Within r2SCAN meta-GGA, CaAgGe2(010) in Pnma, #62 (10.8 Å thick film) is found to have an average DOS within approximately ±0.2 eV of the Fermi level of 0.368 states/eV per atom.
Within HSE06 hybrid DFT, Sr5CaSSe3Te2 in Cm is found to have a Ca6SSe3Te2–Sr6SSe3Te2 mixing energy (C2/m endmembers as reference) of 14.00 meV/atom.
barium iridate in P63mc, #186 was studied in HSE06 hybrid DFT (remark: doubtful: it includes the strain energy of another functional's geometry), where its enthalpy of formation equals -1.63 eV per atom.
Within r2SCAN meta-GGA, sulfur substituting for selenium (SSe) (next to 2 Ca and 4 La) in CaLa3Se4 in Cmmm, #65 (1-in-16 replacement) is found to have an a-axis length of 8.604 Å, a unit-cell parameter b of 12.10 Å, a c lattice constant of 4.264 Å, an avg. dopant–NN distance (6 neighbors) of 2.947 Å and a volume change per atom of -0.612 %.
In3Au in Fm-3m was studied in PBEsol+SOC (remark: doubtful: it includes the strain energy of another functional's geometry), where its mixing energy relative to Au and In in the Im-3m structure equals -6.692 meV/atom.
Within HSE06+D3, a sheet of HfTe5 in Cm (3 layers) is found to have a computed bandgap of 0.65 eV. Experimentally, bulk HfTe5 (Cmcm) has a band gap of 0.01 eV (single crystal, 15 K, ARPES).
Within r2SCAN meta-GGA, Ru2Co2CuAl5(110) in P4/mmm, #123 (8.4 Å thick film) is found to have an electron work function of 4.85 eV.
Within r2SCAN meta-GGA, a neutral vacancy on the nickel sublattice (VNi) in MgCoNi2C in P4/mmm, #123 (vs. pure elements, 30 atoms/cell) (remark: doubtful: it includes the strain energy of another functional's geometry) is found to have a defect formation enthalpy ΔH_f of 0.63 eV.
Within DFT (PBEsol), the neutral cesium self-interstitial (Cs_i) in CsC2O2 in C2/m, #12 (40-atom simulation cell) is found to have a net spin magnetization integrated over the cell of 0.995 Bohr magnetons and a largest single-site spin moment (m_max) of 0.038 Bohr magnetons.
Ca2Pt4GaSi3 in C222, #21 was studied in HSE06 hybrid DFT, where its average DOS within approximately ±0.4 eV of the Fermi level equals 0.397 states/eV per atom.
Within r2SCAN meta-GGA, Pb3SnS2Se2(110) in P4/mmm, #123 (11.9 Å thick film) is found to have a surface energy of 0.15 J m⁻².
MgRh2In in Cmcm, #63 was studied in r2SCAN meta-GGA, where its average volume per atom equals 15.6 Å³/atom.